- MgSe$_{3}$Zn$_{2}$ [P3m1, No. 156]: GGA-PBE crystallographic density D$_{x}$ 4.400 g/cm^3, mean NN distance 2.505 Å, lattice parameter a 4.107 Å, unit-cell parameter c 20.26 Å, average distance from the Se site to its 4 nearest neighbors 2.521 Å
- Ga2PAs [Pmc21], +3.6% uniaxial strain along [010], other dimensions held: GGA-PBE mean NN distance 2.436 Å, shortest center-to-vertex distance in the Ga coordination polyhedron 2.414 Å, longest Ga bond length in the first coordination shell 2.538 Å
- Sc2InN3 [P-3m1], at 4.5 GPa: GGA-PBE lattice parameter a 3.231 Å, unit-cell parameter c 7.807 Å, crystallographic density D$_{x}$ 5.807 g/cm^3, mean NN distance 2.256 Å, shortest center-to-vertex distance in the N coordination polyhedron 2.238 Å, longest N bond length in the first coordination shell 2.318 Å
- AuFeV$_{2}$ [P4/mmm, No. 123], P = 16 GPa: GGA-PBEsol (remark: doubtful) total magnetic moment per atom 0.1 μ_B/atom
- Ga$_{2}$NbO$_{8}$Sb [Cm, No. 8], in the Al$_{2}$NbSbO$_{8}$ lattice: r²SCAN+D3(BJ) average high-frequency dielectric constant 3.905, polarization-averaged long-wavelength refractive index 1.976
- AuBr, two-dimensional structure, uniaxially strained in-plane by +1.5%, normal to a shortest lattice vector: GGA-PBEsol (remark: doubtful) mean NN distance 2.488 Å, shortest center-to-vertex distance in the Br coordination polyhedron 2.488 Å, longest Br bond length in the first coordination shell 2.488 Å, resulting in-plane strain in the transverse direction -1.060 %
- CsPbSnI5 [Fmmm], +1% uniaxial strain along [010]: PET-OMAD-S (machine-learned potential) E(ε) − E(0) 0.366 meV atom⁻¹, σ$_{uniaxial}$ (tensile > 0) 0.299 GPa
- Ag$_{6}$Cl$_{5}$I [Cmmm, No. 65]: GGA-PBEsol atomic volume 21 A^3/atom
- rutile HfO$_{2}$: PET-OMat-S (machine-learned potential) arithmetic mean of the Voigt and Reuss shear moduli 98.18 GPa, isotropic Young's modulus in the Voigt–Reuss–Hill (VRH) scheme 255.0 GPa, C11 257.9 GPa, C12 191.5 GPa, C13 141.6 GPa, C33 464.8 GPa; vs experiment: HfO2 (P21/c): shear modulus 109.2 GPa (powder, sonic resonance at room temperature); HfO2 (phase not stated): Young's modulus 220 GPa
- rutile-type O$_{2}$Zr [P4$_{2}$/mnm, No. 136], under biaxial strain of -0.75% in the (001) plane: GGA-PBEsol static k value 35; vs experiment: unstrained O2Zr (phase not stated): static permittivity 25
- wurtzite CdTe [P63mc], -3% biaxial strain in the (0001) plane: GGA-PBE calculated bandgap energy 0.6 eV; vs experiment: CdTe (P63mc): band gap 1.47 eV (film, UV-Vis absorption)
- LaPt5 [P6/mmm], +1.5% biaxial strain in the (0001) plane: SevenNet-l3i5 (machine-learned potential) atomic volume 19 A^3/atom; vs experiment: unstrained LaPt5 (P6/mmm): volume 18.42 Å³/atom (diffraction)
- BaLi$_{2}$Se$_{2}$ [I4/mmm, No. 139]: WC atomic volume 23 A^3/atom
- GeO$_{4}$Sn [Cmmm, No. 65]: rigid-ion Morse (force field) atomic volume 11 A^3/atom
- Co$_{2}$Ni$_{2}$RuSi$_{10}$ [R$\bar{3}$m, No. 166], under biaxial strain of +2% in the (0001) plane: SevenNet-0 (machine-learned potential) E(ε) − E(0) 3.270 meV atom⁻¹, average in-plane stress (tensile positive) 2.038 GPa
- N$_{2}$SnZn [R3m, No. 160]: GGA-PBEsol lowest optical-branch frequency at the BZ center (negative for an imaginary mode) 91.33 1/cm